## 14H-silicon carbide, -2.4% (0001) biaxial strain
DFT-PBEsol results
V/N: 10.0 Å3/atom
observed: unstrained SiC (P3m1): volume 10.35 Å³/atom (diffraction)

## LiNbO3-type manganese metastannate, -4.5% (0001) biaxial strain
rigid-ion Morse (force field) results
strain energy E$_{s}$: 45.73 meV/atom
mean in-plane stress σ$_{∥}$ (positive = tensile): -14.32 GPa

## MgS$_{5}$Zn$_{4}$ (#119)
DFT (LDA) results
incompressibility: 80 GPa

## H$_{2}$NaO$_{9}$Sb$_{3}$ (#2)
DFT-PBEsol results
electron band mass: 0.40 m₀

## Fe$_{3}$NiPdPt (#38)
DFT-PBE results
computed E$_{g}$: 0.00 eV

## Mn$_{2}$SeTe (#123)
DFT-PBE results
remark: not the ground state
electronic density of states near the Fermi level (within about 0.2 eV): 0.557 states/eV per atom
average Fermi velocity: 4.514 10⁵ m/s
spin polarisation near the Fermi level: -15.28 %
largest atomic spin magnetic moment: 4.237 Bohr magnetons

## WSSe, sheet, -0.8% biaxial strain in its plane
DFT-PBEsol results
minimum optical phonon frequency ω$_{min}$ at the Γ point (imaginary modes negative): 202.9 cm-1

## ZrTa2IrCo8 (Cm)
DFT (LDA) results
electronic density of states near the Fermi level (within about 0.4 eV): 1.200 states/eV per atom

## sodium hydrosulfide (NaHS) (#11)
DFT (LDA) results
computed E$_{g}$^dir: 3.190 eV

## hexagonal tungsten carbide, +3.6% shear deformation between [1$\bar{1}$00] and [11$\bar{2}$0]
DFT (r2SCAN) results
minimum optical phonon frequency ω$_{min}$ at the Γ point (imaginary modes negative): 567.3 cm-1

## Ge$_{2}$HfSi$_{2}$Ti (#22), -3% [100] uniaxial strain
DFT (r2SCAN) results
computed E$_{g}$: 0.00 eV

## AgAlOSe (#25), P = 2 GPa
PBE+D3(BJ) results
remark: doubtful
electronic density of states near the Fermi level (within about 0.2 eV): 0.308 states/eV per atom

## Al$_{5}$CoW$_{2}$ (#123)
DFT (r2SCAN) results
magnetic moment per atom: 0.24 μB/atom

## Au$_{6}$S$_{5}$Tl$_{4}$ (#157)
PW91 results
remark: doubtful
hole effective mass (harmonic mean over directions): 2.083 m₀

## Ca$_{3}$CdO$_{4}$ (#65), -0.5% [100] uniaxial strain
DFT-PBE results
computed E$_{g}$^dir: 2.955 eV

## S$_{4}$SnV (#65), P = 3 GPa
DFT (r2SCAN) results
magnetic moment per atom: 0.18 μB/atom

## nickel (Ni) (#225)
DFT (r2SCAN) results
V/N: 10.6 Å3/atom
observed: volume 10.94 Å³/atom (293 K, diffraction)

## CoRh2Ni3Al6 (Pmm2)
AM05 results
E$_{f}$: -0.78 eV atom⁻¹

## TaWO4 (Cmmm)
revPBE results
minimum optical phonon frequency ω$_{min}$ at the Γ point (imaginary modes negative): 120.3 cm-1

## N$_{2}$ScY (#12), +0.8% [100] uniaxial strain
DFT-PBEsol results
a: 11.04 angstrom
b-axis lattice constant: 3.300 angstrom
c: 5.732 angstrom
volumetric mass density: 5.232 g/cm³
average nearest-neighbor distance ⟨d$_{NN}$⟩: 2.287 angstrom
min. Y–1NN distance: 2.318 angstrom

## HfN$_{2}$W (#187), P$\bar{6}$m2 ordering, 25% unlike pairs
DFT-PBE results
V/N: 11.1 Å3/atom

## HfN$_{3}$NbZr (#156), +0.8% (0001) biaxial strain
PET-OMat-S (machine-learned potential) results
V/N: 11.7 Å3/atom

## MgNi$_{3}$O$_{4}$ (#223)
DFT-PBEsol results
electronic density of states near the Fermi level (within about 0.4 eV): 0.347 states/eV per atom

## C$_{3}$HfNb$_{4}$ (#194), -3% (0001) biaxial strain
DFT-PBEsol results
electronic density of states near the Fermi level (within about 0.4 eV): 0.517 states/eV per atom
strain energy E$_{s}$: 40.87 meV/atom
mean in-plane stress σ$_{∥}$ (positive = tensile): -16.51 GPa

## Al$_{3}$N$_{8}$Nb$_{3}$ (#6)
rev-vdW-DF2 results
computed E$_{g}$: 1.65 eV

## CaMnPb (#129), constrained to the CaMnSn lattice
DFT (LDA) results
computed E$_{g}$: 0.00 eV

## GaInN$_{2}$ (#33)
MACE-MPA-0 (machine-learned potential) results
V/N: 13.7 Å3/atom

## MoS$_{4}$V, freestanding sheet, -0.8% in-plane uniaxial strain perpendicular to the shortest lattice vector
PW91 results
electronic density of states near the Fermi level (within about 0.2 eV): 0.527 states/eV per atom

## Al$_{3}$GaIn$_{2}$P$_{6}$ (#8)
GFN1-xTB (tight binding) results
remark: without LO-TO splitting
highest Γ-point phonon frequency: 385 cm-1

## GeRu$_{2}$Si (#4)
DFT-PBEsol results
minimum optical phonon frequency ω$_{min}$ at the Γ point (imaginary modes negative): 135.7 cm-1

## CaPd2As2 (I4/mmm)
rSCAN results
V/N: 18.9 Å3/atom

## Cd4TeSe2S (P-42m)
DFT (r2SCAN) results
computed E$_{g}$: 0.95 eV